{"compound": "Ta2NbGe6", "system": "slab model of the (001) surface, ~14 Å thick ({0001} of the parent hexagonal lattice)", "method": "rev-vdW-DF2", "calculated bandgap energy [eV]": 0.00}
{"compound": "gray As", "space_group": "R-3m", "method": "r2SCAN+D3(BJ)", "calculated bandgap energy [eV]": 0.00, "measured": "As (grey amorphous): band gap 1.2 eV (300 K)"}
{"compound": "Ge5Sn", "space_group": "I-4m2", "method": "PBEsol", "calculated bandgap energy [eV]": 0.00}
{"compound": "Ta5NbC6(100)", "space_group": "C2/m", "system": "14.2 Å thick layer", "method": "PBEsol", "calculated bandgap energy [eV]": 0.00}
{"compound": "ordered ZnS0.5Se0.5(11-20)", "space_group": "R3m", "system": "5.8 Å thick layer", "method": "HSE06@PBE", "calculated bandgap energy [eV]": 3.16}
{"compound": "zincblende Si0.5Ge0.5(110)", "system": "slab thickness 9.9 Å, H-passivated", "method": "PW91", "calculated bandgap energy [eV]": 1.19, "measured": "Si0.5Ge0.5 (alloy, amorphous): optical gap 1.45 eV (film, hydrogenated a-Si,Ge:H, about 50 at.% Ge, glow discharge, Tauc plot)"}
{"compound": "HfWN2", "space_group": "P-3m1", "method": "PBE", "calculated bandgap energy [eV]": 0.00}
{"compound": "Sr4AlGa3Ge4", "space_group": "P-6m2", "method": "PBEsol+D3(BJ)", "calculated bandgap energy [eV]": 0.00}
{"compound": "gold", "system": "slab model of the (110) surface, approximately 9 Å thick, with Ag on the outermost Au sites", "method": "PBE", "calculated bandgap energy [eV]": 0.00}
{"compound": "half-Heusler niobium iron antimonide", "method": "PBEsol+U", "calculated bandgap energy [eV]": 0.54, "measured": "band gap 0.51 eV (at an unstated temperature, from high-temperature transport measurements)"}
{"compound": "ZnSiO3", "space_group": "C2/m", "system": "(100) surface, 17.6 Å film", "method": "HSE06@PBE", "calculated bandgap energy [eV]": 3.33}
{"compound": "Cd2HgSeTe2(11-20)", "space_group": "P3m1", "system": "9.0 Å thick layer", "method": "HSE06", "calculated bandgap energy [eV]": 1.76}
{"compound": "Sr2FeO3Cl(100)", "space_group": "P4/nmm", "system": "5.8 Å thick layer", "method": "PBEsol", "remark": "not the ground state", "calculated bandgap energy [eV]": 0.00}
{"compound": "In2GaAs2Sb", "space_group": "Cm", "system": "(010) surface, 8.6 Å film", "method": "r2SCAN", "calculated bandgap energy [eV]": 1.20}
{"compound": "3R-tungsten disulfide", "space_group": "R3m", "system": "two-dimensional (2D) nanosheet, layer number N = 1", "method": "LDA", "calculated bandgap energy [eV]": 1.83, "measured": "WS2 (R3m): optical gap 2.02 eV (film, 1 layer, photoluminescence band centre)"}
{"compound": "MgSiN2", "space_group": "P3m1", "system": "(11-20) surface, 9.3 Å film", "method": "HSE06@PBE", "calculated bandgap energy [eV]": 3.00, "measured": "bulk MgSiN2 (Pna21): band gap 5.6 eV (X-ray emission and absorption)"}
{"compound": "ScSb3Se2Te4", "space_group": "Pm", "method": "PBE+D3(BJ)", "calculated bandgap energy [eV]": 0.47}
{"compound": "CoCu", "space_group": "P-3m1", "system": "(10-10) surface, 8.6 Å film", "method": "LDA (VWN)", "calculated bandgap energy [eV]": 0.00}
{"compound": "SrZnNF", "space_group": "P4/nmm", "method": "HSE06@PBE", "calculated bandgap energy [eV]": 2.55}
{"compound": "ordered Al0.75Ga0.25N", "space_group": "Pm", "method": "HSE03", "calculated bandgap energy [eV]": 4.49, "measured": "Al0.75Ga0.25N (alloy, wurtzite, P63mc): band gap 5.25 eV (film, 300 K, deep-UV photoluminescence)"}
{"compound": "Cd2PCl", "system": "slab model of the (11-20) surface, ca. 9 Å thick, in the ordered crystal's own setting", "method": "HSE06@PBE", "calculated bandgap energy [eV]": 1.67}
{"compound": "PbZrS3", "space_group": "Pnma", "method": "PBEsol", "calculated bandgap energy [eV]": 0.94}
{"compound": "wurtzite cadmium sulphide(10-10)", "system": "14.3 Å thick layer", "method": "PBEsol", "calculated bandgap energy [eV]": 1.32, "measured": "bulk CdS (wurtzite, P63mc): band gap 2.42 eV (at Γ)"}
{"compound": "ordered CdS0.5Se0.5(11-20)", "space_group": "P3m1", "system": "8.4 Å thick layer", "method": "PBE0@PBE", "calculated bandgap energy [eV]": 3.29}